Q: What does MGGAC give for MgAgAs-type ScAuSn (at 4 GPa) (remark: doubtful: the gap is so narrow that the bands may be crossed or inverted)?
A: The theoretical band-gap energy is 0.07 eV.

Q: What does r2SCAN give for MoAl₅ in R3̄c?
A: The theoretical band-gap energy is 0.00 eV.

Q: What does r2SCAN give for TaNbGe in Fmmm?
A: The V/N is 16.9 Å³/atom.

Q: What does PBEsol give for Sr2ScO3H in I4mm?
A: The elastic stiffness constant C33 is 167.9 GPa, the elastic stiffness constant C44 is 43.20 GPa, the ν_VRH is 0.267, the polycrystalline longitudinal sound velocity is 6.248 km s⁻¹, the transverse sound velocity vt of the polycrystalline aggregate is 3.521 km s⁻¹ and the Debye temperature from elastic wave velocities is 476.1 K.

Q: What does LDA give for CaAl₂La in Fm3̄m?
A: The density of electronic states g(E) within roughly 0.2 eV on either side of the Fermi level is 0.732 states/eV per atom, the ⟨vF⟩ is 4.342 10⁵ m/s, the isotropic shear modulus μ (Hill approximation) is 33.33 GPa, the VRH Young's modulus is 81.98 GPa, the elastic stiffness constant C11 is 70.72 GPa and the elastic stiffness constant C12 is 40.46 GPa.

Q: What does evGW0@r2SCAN give for ordered In₁.₅Al₀.₅O₃ in P6̄m2 (-0.8% uniaxial strain along [11-20])?
A: The theoretical band-gap energy is 2.93 eV.

Q: What does optB88-vdW give for Sr₄BiTe₂Br in I4/mmm?
A: The E_form is -1.72 eV atom⁻¹.

Task: estimate the PBEsol result for Co₂SbAsO₂ in P2₁ (remark: without LO-TO splitting).
Answer: top zone-centre optical mode 537 cm⁻¹

Task: estimate the HSE06+BSE result for H in I4/mmm (at 1 GPa).
Answer: Eb (lowest direct exciton) 2.902 eV, E_opt (first bright exciton) 7.819 eV and 589 nm refractive index with excitonic contributions included 1.480
In the lab, H2 (P63/mmc) at ambient pressure shows a refractive index of 1.13 (at 514 nm, 4.4 K).

Q: What does PBEsol give for CdNiC2O6 in R-3 (-2% biaxial strain in the (0001) plane)?
A: The maximum local spin moment is 1.585 μ_B, the strain energy Es is 5.960 meV per atom and the half-trace of the in-plane stress tensor (compression negative) is -4.789 GPa.

Task: estimate the LDA result for Ba₂CaSe₃ in P3̄m1.
Answer: theoretical band-gap energy 1.72 eV

Q: What does PBEsol give for 1T-platinum ditelluride (-1.6% biaxial strain in the (0001) plane) (remark: doubtful: it relaxed to a cell whose proportions differ from the given one's by over 8%)?
A: The V/N is 23.9 Å³/atom.
As measured, unstrained PtTe2 (P-3m1) has a volume of 24.43 Å³/atom (diffraction).

Q: What does PET-OMat-S (machine-learned potential) give for Ti2CuPb in P4/mmm?
A: The isotropic shear modulus μ (Hill approximation) is 44.96 GPa, the VRH Young's modulus is 117.4 GPa, the elastic stiffness constant C11 is 135.2 GPa, the elastic stiffness constant C12 is 75.91 GPa, the elastic stiffness constant C13 is 83.49 GPa and the elastic stiffness constant C33 is 154.8 GPa.

Task: estimate the r2SCAN result for BeHg₃Te₄ in P4̄m2.
Answer: E_form -0.22 eV atom⁻¹

Q: What does WC give for Ag2SbTe in P-6m2 (remark: doubtful)?
A: The ⟨vF⟩ is 7.975 10⁵ m/s.

Task: estimate the PBEsol result for Be2Cd3SeS4 in Cm.
Answer: orientationally averaged effective hole mass (harmonic average) 0.380 m0, isotropic shear modulus μ (Hill approximation) 27.46 GPa, VRH Young's modulus 72.69 GPa, ν_VRH 0.324 and polycrystalline longitudinal sound velocity 4.801 km s⁻¹

Q: What does rev-vdW-DF2 give for Pd6Au2CdAg3 in I4mm?
A: The theoretical band-gap energy is 0.00 eV.

Q: What does HSE06 give for CaO₃ in Aea2 (+1.5% biaxial strain in the (001) plane, other dimensions held)?
A: The theoretical band-gap energy is 4.65 eV.

Q: What does r2SCAN give for TiSi2-type RuAl₂?
A: The isotropic shear modulus μ (Hill approximation) is 115.8 GPa, the VRH Young's modulus is 287.8 GPa, the ν_VRH is 0.242, the polycrystalline longitudinal sound velocity is 7.382 km s⁻¹ and the transverse sound velocity vt of the polycrystalline aggregate is 4.305 km s⁻¹.

Q: What does r2SCAN give for MgPd₅ in Cmmm (-1.2% biaxial strain in the (001) plane) (remark: without LO-TO splitting)?
A: The top zone-centre optical mode is 266 cm⁻¹.

Task: estimate the B3LYP result for KVI₃ in P6₃/mmc (remark: not the ground state).
Answer: magnetic moment per atom 0.60 μ_B/atom

Task: estimate the PET-OMAD-S (machine-learned potential) result for Zr₄CN in Cmmm (+1% biaxial strain in the (010) plane) (remark: without LO-TO splitting).
Answer: top zone-centre optical mode 603 cm⁻¹

Q: What does PBEsol give for zinc hexafluorotitanate in R3̄ (remark: without LO-TO splitting)?
A: The top zone-centre optical mode is 653 cm⁻¹.

Task: estimate the r2SCAN+D3(BJ)+SOC result for Hf₂PdCu₃ in P4mm.
Answer: theoretical band-gap energy 0.00 eV

Task: estimate the HSE06 result for delafossite silver aluminate in R3̄m (-1% biaxial strain in the (0001) plane).
Answer: theoretical min. direct gap 4.176 eV

Q: What does HSE06 give for Ca3SeC3 in P-6m2?
A: The E_form is -0.66 eV atom⁻¹.

Q: What does PBEsol give for SrGaPO in P3m1?
A: The Debye temperature from elastic wave velocities is 371.5 K.

Task: estimate the PET-OMAD-S (machine-learned potential) result for TiTa₂B₄ in Immm.
Answer: E_form -0.97 eV atom⁻¹

Q: What does r2SCAN give for FrRhF6 in R-3?
A: The lowest ω_opt(Γ) (< 0 if imaginary) is -443.1 cm⁻¹.

Q: What does r2SCAN give for Cu2ZnSnS4 in P-42m?
A: The density ρ is 4.605 g/cm^3, the average nearest-neighbor distance is 2.320 Å, the a-axis length is 5.405 Å, the unit-cell parameter c is 5.424 Å and the min. NN distance for Sn is 2.441 Å.
When Cu2ZnSnS4 (kesterite, I-4) is measured, the density is 4.564 g/cm³ (300 K, X-ray).

Task: estimate the MS-B86bl result for In₂BC₂ in I4/mmm.
Answer: V/N 13.7 Å³/atom

Task: estimate the PET-OMat-S (machine-learned potential) result for Sn2CuIn in P4/mmm.
Answer: isotropic shear modulus μ (Hill approximation) 6.99 GPa, VRH Young's modulus 20.06 GPa, elastic stiffness constant C11 61.63 GPa, elastic stiffness constant C12 51.15 GPa, elastic stiffness constant C13 39.14 GPa and elastic stiffness constant C33 76.71 GPa